orthorhombic MnCoPd<sub>2</sub> (Pmmm, No. 47); MACE-MPA-0 (machine-learned potential); B<sub>0</sub> 156 GPa
Pd; GGA-PBEsol; B<sub>0</sub> 204 GPa [experimental value: bulk modulus = 193 GPa (fcc, 298 K, from elastic constants)]
SnSi4C5 (P3m1); GFN1-xTB (tight binding); B<sub>0</sub> 199 GPa
SmNiFeGa2 (I-4m2); MACE-MPA-0 (machine-learned potential) (remark: not the ground state); B<sub>0</sub> 74 GPa
hexagonal YScH<sub>6</sub>O<sub>6</sub> (P-6, No. 174); MACE-MPA-0 (machine-learned potential) (remark: doubtful: the cell is unstable against strain in DFT); B<sub>0</sub> 75 GPa
cubic ZnTaO<sub>3</sub> (Pm-3m, No. 221); SevenNet-0 (machine-learned potential); B<sub>0</sub> 193 GPa
rhombohedral ScAlO<sub>3</sub> (R3m, No. 160); GGA-PBEsol; B<sub>0</sub> 206 GPa [experimental value: ScAlO3 (Pnma): bulk modulus = 218 GPa (isothermal equation of state from diffraction to 5.2 GPa)]
rhombohedral GaBP<sub>2</sub> (R3m, No. 160), in the AlBP<sub>2</sub> lattice; DFT-LDA; B<sub>0</sub> 111 GPa
tetragonal ordered Sc<sub>0.5</sub>In<sub>0.5</sub>N (P4/mmm, No. 123), pressure: 6 GPa; GGA-PBE; B<sub>0</sub> 204 GPa
cubic ordered In<sub>0.5</sub>Ga<sub>0.5</sub>Sb (F-43m, No. 216); PET-MAD-S 1.6 (machine-learned potential); B<sub>0</sub> 44 GPa
Al2BiAs (P-4m2); SevenNet-l3i5 (machine-learned potential); B<sub>0</sub> 46 GPa
rock-salt SnSe; TPSS; B<sub>0</sub> 52 GPa [experimental value: SnSe (alpha-SnSe, GeS type, orthorhombic Pnma): bulk modulus = 31.1 GPa (synchrotron powder XRD in DAC)]
Sn2SeTe (P4/mmm), at 1.5 GPa; r²SCAN; B<sub>0</sub> 54 GPa
orthorhombic Al<sub>3</sub>PAsSb (Imm2, No. 44), in the Ga<sub>3</sub>PAsSb lattice; PET-MAD-S 1.6+D3(BJ) (machine-learned potential); B<sub>0</sub> 70 GPa
Ga2PAs (Cm), on the lattice of In2PAs; PET-OMat-S+D3(BJ) (machine-learned potential); B<sub>0</sub> 20 GPa
trigonal ordered Hg<sub>0.5</sub>Zn<sub>0.5</sub>Se (P3m1, No. 156); GGA-PBEsol; B<sub>0</sub> 56 GPa
WNi2Al (Fm-3m), on the lattice of TiNi2Al; GGA-PBEsol; B<sub>0</sub> 242 GPa
cubic RhCo<sub>3</sub> (Pm-3m, No. 221); MACE-MPA-0 (machine-learned potential); B<sub>0</sub> 193 GPa
cubic Al<sub>2</sub>Pt (Fm-3m, No. 225), in the Al<sub>2</sub>Cu lattice; PET-OMat-S (machine-learned potential); B<sub>0</sub> 181 GPa
orthorhombic Ag<sub>3</sub>Cu<sub>2</sub>NiSn<sub>2</sub> (Pmm2, No. 25); PET-OMat-S (machine-learned potential); B<sub>0</sub> 90 GPa
Sn$_2$NaAsBr$_2$ (P$\bar{6}$m2, hexagonal); SevenNet-l3i5 (machine-learned potential); B<sub>0</sub> 27 GPa
VNiSi4 (R-3m); PET-OMat-S (machine-learned potential); B<sub>0</sub> 132 GPa
trigonal ordered TlGaSe<sub>1.5</sub>Te<sub>0.5</sub> (P3m1, No. 156); SevenNet-0+D3(BJ) (machine-learned potential); B<sub>0</sub> 26 GPa
half-Heusler MgCuBi (F-43m); r2SCAN+D3(BJ); B<sub>0</sub> 68 GPa